Computed values

## NaCl-type NaBr, at 1.5 GPa
HSE06@PBE results
calculated minimum direct energy gap: 5.525 eV
experimental value: NaBr (Fm-3m) at ambient pressure: band gap = 7.1 eV

## ordered AlP₀.₅Sb₀.₅ [R3m], uniaxial ε_[0001] = +2.25%, ε⊥ = 0
HSE06 results
calculated minimum direct energy gap: 1.179 eV
E_strain: 5.429 meV per atom
uniaxial stress (tension positive): 3.091 GPa

## ordered GaP₀.₅As₀.₅ [R-3m]
HSE06 results
calculated minimum direct energy gap: 1.732 eV
experimental value: GaP0.5As0.5 (alloy, F-43m): smallest direct gap = 2.04 eV (polycrystal, 1e+17 carriers per cm³, 300 K, electroreflectance)

## ordered Hf₀.₅Ti₀.₅Se₂ [P2/m], +2% biaxial strain in (100), no Poisson relaxation
HSE06+D3(BJ) results
calculated minimum direct energy gap: 0.467 eV
E_strain: 8.691 meV per atom
average in-plane stress (tensile positive): 3.034 GPa

## AuCOBr [Pmn2₁], keeping the CuCOBr lattice
HSE06+D3 results
calculated minimum direct energy gap: 3.828 eV

## NaHgSbS₄ [I-4]
GW (G0W0 from HSE06) results
calculated minimum direct energy gap: 3.425 eV

## Na₂LaScSeS₃ [Pm], -1% equibiaxial strain in (010)
PBEsol results
calculated minimum direct energy gap: 1.779 eV

## GaAlB₂N₄ [R3m], +2% equibiaxial strain in (0001)
r²SCAN50 results
calculated minimum direct energy gap: 8.108 eV

## ScCa₂BiO₆ [R3]
r²SCAN+D3(BJ)-ATM results
calculated minimum direct energy gap: 2.931 eV

## RbInO₂ [R-3m]
CAM-B3LYP results
calculated minimum direct energy gap: 6.792 eV

## vacancy-ordered double perovskite Rb₂SnCl₆, +1% axial strain in the [001] direction
evGW0@r²SCAN results
calculated minimum direct energy gap: 5.750 eV
experimental value: unstrained Rb2SnCl6 (Fm-3m): optical gap = 4.42 eV (powder, diffuse reflectance)

## MgZn₂S₃ [Pmn2₁]
PBEsol results
calculated minimum direct energy gap: 2.342 eV